[EAM (force field)] tetragonal MoPt (space group P4/mmm) (remark: without LO-TO splitting): top zone-centre optical mode = 175 cm-1
[rVV10] HfSSe (space group P3m1) (remark: without LO-TO splitting): top zone-centre optical mode = 290 cm-1
[MACE-MPA-0 (machine-learned potential)] tetragonal LaTiAl2O6 (space group I-42m) (remark: without LO-TO splitting): top zone-centre optical mode = 766 cm-1
[r2SCAN meta-GGA] KSrCO3F (space group P-6m2) (remark: without LO-TO splitting): top zone-centre optical mode = 1442 cm-1
[DFT (PBE)] rhombohedral Ge3Si (space group R3m), -1% biaxial strain in the (10-10) plane (remark: without LO-TO splitting): top zone-centre optical mode = 392 cm-1
[DFT (PBE)] tetragonal Pb2ZrHfO6 (space group P4/mmm) (remark: without LO-TO splitting): top zone-centre optical mode = 776 cm-1
[MACE-MPA-0 (machine-learned potential)] rhombohedral Mn2Fe5 (space group R-3m) (remark: without LO-TO splitting): top zone-centre optical mode = 196 cm-1
[SevenNet-0 (machine-learned potential)] trigonal Au2In6Pb (space group P-3m1) (remark: without LO-TO splitting): top zone-centre optical mode = 101 cm-1
[DFT (PBEsol)] PdPtSe2S2, freestanding sheet, +2.25% uniaxial strain along a shortest lattice vector (remark: without LO-TO splitting): top zone-centre optical mode = 418 cm-1
[DFT (PBE)] trigonal Na3BrI2 (space group P-3m1), +1% biaxial strain in the (0001) plane (remark: without LO-TO splitting): top zone-centre optical mode = 174 cm-1
[PET-OMat-S (machine-learned potential)] PbSnSSe (space group R3m) (remark: without LO-TO splitting): top zone-centre optical mode = 179 cm-1
[DFT (PBE)] indium monosulfide, freestanding sheet (remark: without LO-TO splitting): top zone-centre optical mode = 276 cm-1
[SevenNet-l3i5 (machine-learned potential)] cubic NaScPd6O8 (space group Pm-3) (remark: without LO-TO splitting): top zone-centre optical mode = 491 cm-1
[DFT (PBEsol)] cubic ZrRh (space group Pm-3m) (remark: without LO-TO splitting): top zone-centre optical mode = 164 cm-1
[MACE-MPA-0 (machine-learned potential)] Ge2P2Te, freestanding sheet (remark: without LO-TO splitting): top zone-centre optical mode = 325 cm-1
[r2SCAN+D3(BJ)-ATM] tetragonal HZO (space group I-4m2) (remark: without LO-TO splitting): top zone-centre optical mode = 641 cm-1
[PET-OMat-S (machine-learned potential)] SC16 gallium(III) arsenide (remark: without LO-TO splitting): top zone-centre optical mode = 235 cm-1; vs measured: GaAs (F-43m): highest zone-centre phonon = 269 cm⁻¹ (far-infrared ellipsometry)
[PET-OMat-S (machine-learned potential)] Na3VO4 (space group I-42m) (remark: without LO-TO splitting): top zone-centre optical mode = 790 cm-1
[DFT (PBEsol)] tetragonal InSn2NbO6 (space group P4/mmm) (remark: without LO-TO splitting): top zone-centre optical mode = 758 cm-1
[optB88-vdW] diamond-cubic germanium (remark: without LO-TO splitting): top zone-centre optical mode = 258 cm-1; vs measured: highest zone-centre phonon = 301 cm⁻¹ (diamond type, Raman scattering)
[PET-OMAD-S+D3(BJ) (machine-learned potential)] cubic Al2CaS4 (space group Fd-3m) (remark: without LO-TO splitting): top zone-centre optical mode = 416 cm-1
[DFT (PBE)] Ba2YNbO6 (space group Fm-3m), +1% biaxial strain in the (111) plane, other dimensions held (remark: without LO-TO splitting): top zone-centre optical mode = 754 cm-1; vs measured: unstrained Ba2YNbO6 (Fm-3m): highest zone-centre phonon = 806 cm⁻¹ (powder, Raman)
[SevenNet-0 (machine-learned potential)] monoclinic FeIrPtNi (space group P2/m) (remark: not the ground state; without LO-TO splitting): top zone-centre optical mode = 211 cm-1
[SevenNet-0+D3(BJ) (machine-learned potential)] trigonal In2Ga2Se3Te (space group P3m1) (remark: without LO-TO splitting): top zone-centre optical mode = 247 cm-1
[PET-MAD-S 1.6 (machine-learned potential)] NaCl-type lanthanum phosphide (remark: without LO-TO splitting): top zone-centre optical mode = 186 cm-1
[DFT (PBEsol)] CdZnSe2 (space group R3m) (remark: without LO-TO splitting): top zone-centre optical mode = 212 cm-1
[WC] hexagonal sodium antimonide, +1.5% biaxial strain in the (0001) plane, other dimensions held (remark: without LO-TO splitting): top zone-centre optical mode = 199 cm-1
[DFT (PBEsol)] hexagonal yttrium disilicide (space group P6/mmm), +2% biaxial strain in the (0001) plane (remark: without LO-TO splitting): top zone-centre optical mode = 372 cm-1
[DFT (PBEsol)] cubic cesium hexachlorostannate(IV) (space group Fm-3m), at 1 GPa (remark: without LO-TO splitting): top zone-centre optical mode = 299 cm-1; vs measured: Cs2SnCl6 (vacancy-ordered double perovskite, Fm-3m) at ambient pressure: highest zone-centre phonon = 308 cm⁻¹ (powder, Raman spectroscopy)
[GFN1-xTB (tight binding)] WMoS4 (space group P-6m2) (remark: doubtful: it relaxed to a cell whose proportions differ from the given one's by over 8%; without LO-TO splitting): top zone-centre optical mode = 445 cm-1
[PET-OMat-S (machine-learned potential)] AlCu (space group P4/mmm), -2.25% uniaxial strain along [110], other dimensions held (remark: without LO-TO splitting): top zone-centre optical mode = 274 cm-1
[PET-OMat-S (machine-learned potential)] orthorhombic YLaAl2Si2 (space group Imm2) (remark: without LO-TO splitting): top zone-centre optical mode = 443 cm-1